DFT results

NaCl-type lithium iodide
functional: PBE0@PBE
calculated Eg: 5.97 eV
measured: band gap 6.4 eV

orthorhombic ferrous disulfide, at 10 GPa
functional: DFT-PBEsol
hole eff. mass (directional harmonic avg.): 0.649 m_e

osmium (space group P6₃/mmc), at 1.5 GPa
functional: DFT-PBE
DOS near EF (about ±0.2 eV): 0.585 states/eV per atom
avg. Fermi velocity vF: 8.050 10⁵ m/s

palladium (space group Fm-3m)
functional: SevenNet-l3i5 (machine-learned potential)
average volume per atom: 15.5 Å³ per atom
measured: volume 14.75 Å³/atom (diffraction)

Sc₃PbC (space group Pm-3m)
functional: DFT-PBEsol
bulk elastic modulus: 105 GPa

gray tin (elemental tin), biaxially strained by +1% in the (001) plane
functional: PET-OMAD-S (machine-learned potential)
strain energy Es: 1.189 meV atom⁻¹
mean in-plane stress (negative in compression): 0.545 GPa

Sr₄H₄BrCl₃ (space group I4mm)
functional: DFT-PBEsol
conduction-band effective mass: 0.53 m_e

metallic silver (space group Fm-3m), at 4.5 GPa
functional: DFT-r2SCAN
electron-phonon coupling constant λ: 0.119
electron mean free path at room temperature: 57.43 nm
measured: Ag (Fm-3m) at ambient pressure: electron–phonon coupling constant 0.13 (recommended thermodynamic lambda)